Calculated properties

- r-boron nitride (space group No. 160): optB86b-vdW lowest optical phonon at the zone centre (negative if imaginary) 736.6 cm⁻¹
- matlockite-type SrFCl (space group P4/nmm), +2.4% biaxial strain in the (001) plane, other dimensions held: DFT (PBEsol) mean electron effective mass 0.45 m_e
- TlGaTe2 (thallium gallium ditelluride) (space group No. 123): PET-OMat-S (machine-learned potential) formation energy -0.09 eV/atom
- InAlSb2 (space group P3m1): DFT (PBEsol) density 5.070 g/cm³, mean distance to the nearest neighbour 2.702 Å, lattice constant a 4.455 Å, lattice constant c 7.342 Å, mean distance from the Al site to its 4 nearest neighbours 2.693 Å
- ordered CsTlBr0.5Cl2.5 (space group No. 107), -2.4% uniaxial strain along [100]: HSE06@PBE calculated band gap 1.23 eV
- ThTe2 (thorium ditelluride) (space group No. 62): r²SCAN+SOC volume 32.0 Å³/atom
- CoSn2 (cobalt distannide) (space group No. 140), +1.5% biaxial strain in the (001) plane: DFT (PBEsol) density of states within about 0.2 eV of the Fermi level 0.491 states/eV per atom, energy relative to the unstrained cell 5.925 meV/atom, mean in-plane stress, positive in tension 3.558 GPa
- MnFe2Ni3 (space group Pmma): DFT (PBE) net magnetic moment 1.59 μB/atom
- wurtzite aluminium nitride (space group No. 186), +1% biaxial strain in the (0001) plane: DFT (PBEsol) (remark: without LO-TO splitting) highest zone-center phonon frequency 707 cm-1; vs experiment: AlN (F-43m): highest zone-centre phonon 646 cm⁻¹ (film, infrared spectroscopic ellipsometry)
- alpha-SnO (space group P4/nmm), +0.8% biaxial strain in the (001) plane: PBE+D3(BJ) (remark: doubtful: the gap is so narrow that the bands may be crossed or inverted) calculated band gap 0.10 eV; vs experiment: unstrained SnO (P4/nmm): band gap 0.7 eV (indirect, approximate)
- NaF (sodium fluoride) (space group No. 225), on the lattice of AgF: DFT (PBE) (remark: doubtful; without LO-TO splitting) highest zone-center phonon frequency 135 cm-1; vs experiment: unstrained NaF (rock-salt, Fm-3m): zone-centre TO phonon 239 cm⁻¹ (neutron scattering)
- Fe1 P1 Te3 (space group No. 148): rev-vdW-DF2 density 6.699 g/cm³, mean distance to the nearest neighbour 2.475 Å, lattice constant a 6.826 Å, lattice constant c 17.31 Å, mean distance from the Fe site to its 6 nearest neighbours 2.562 Å
- Ag1 La1 O2 (space group No. 166): MS2 mean electron effective mass 0.64 m_e
- C2 Si1 Ta1 (space group No. 156), P3m1 order with 38% unlike pairs: r2SCAN meta-GGA (remark: doubtful: the average over energy may be far from the value at the Fermi level itself, and can even change the other way) density of states within about 0.4 eV of the Fermi level 0.284 states/eV per atom
- GeSi4C4Sn (space group P3m1): SevenNet-0 (machine-learned potential) elastic constant C44 50.22 GPa
- O6 Pb2 Sn1 Ti1 (space group No. 225), +2% uniaxial strain along [110], other dimensions held: DFT-LDA calculated band gap 2.15 eV
- Cu2 Hf1 Se4 Zn1 (space group No. 82), +2% uniaxial strain along [001]: MACE-MPA-0 (machine-learned potential) energy relative to the unstrained cell 0.929 meV/atom, uniaxial stress, positive in tension 0.633 GPa
- Ge2 Sn1 (space group No. 139): GFN1-xTB (tight binding) volume 17.8 Å³/atom
- SiO2 (silicon(IV) oxide) (space group No. 227), -2% biaxial strain in the (110) plane: DFT (PBE) energy relative to the unstrained cell 11.29 meV/atom, mean in-plane stress, positive in tension -5.061 GPa
- SnSe2 (stannic selenide) (space group No. 227): HSE06@PBE calculated band gap 0.81 eV; vs experiment: SnSe2 (1T layered hexagonal (trigonal), P-3m1): band gap 1.21 eV (77.6 K, scanning tunneling spectroscopy)
- C1 Hf2 N1 (space group No. 166): PET-OMAD-S (machine-learned potential) volume 11.8 Å³/atom
- CsCl-type argentous fluoride, +2% biaxial strain in the (001) plane, other dimensions held: DFT-LDA (remark: without LO-TO splitting) highest zone-center phonon frequency 157 cm-1; vs experiment: unstrained AgF (NaCl structure, Fm-3m): zone-centre TO phonon 5.1 THz
- I1 N1 Ta1, sheet: PW91 work function 3.49 eV
- InGa2N3 (space group Cmc21), -1% uniaxial strain along [100]: DFT-LDA calculated band gap 0.95 eV
- Nb1 Se4 W1 (space group No. 164): DFT (PBEsol) density of states within about 0.4 eV of the Fermi level 0.386 states/eV per atom
- As1 I1 Mg1 Zn1 (space group No. 156): SevenNet-0 (machine-learned potential) elastic constant C44 5.37 GPa, Poisson's ratio (Hill average) 0.389, longitudinal speed of sound in a polycrystal 3.141 km/s, transverse speed of sound in a polycrystal 1.338 km/s, elastic Debye temperature 142.7 K
- Co1 Fe6 Pt1 (space group No. 166): PET-OMat-S (machine-learned potential) lowest optical phonon at the zone centre (negative if imaginary) 113.5 cm⁻¹
- ordered K0.5Na0.5ZnF3 (space group No. 225), -1.5% uniaxial strain along [001]: DFT (PBE) mean electron effective mass 0.45 m_e
- Cu1 Pt1 (space group No. 123), at 6 GPa: r2SCAN meta-GGA density of states within about 0.2 eV of the Fermi level 0.774 states/eV per atom, mean Fermi velocity 4.472 10⁵ m/s
- α-ditantalum carbide (space group No. 164): SevenNet-0 (machine-learned potential) (remark: without LO-TO splitting) highest zone-center phonon frequency 557 cm-1
- HfTe2 (hafnium(IV) telluride) (space group No. 186): DFT-LDA calculated band gap 0.00 eV
- InS (indium(II) sulfide) (space group No. 216): PET-OMat-S (machine-learned potential) (remark: doubtful: it includes the strain energy of another functional's geometry) energy relative to the P63/mmc structure 258.0 meV/atom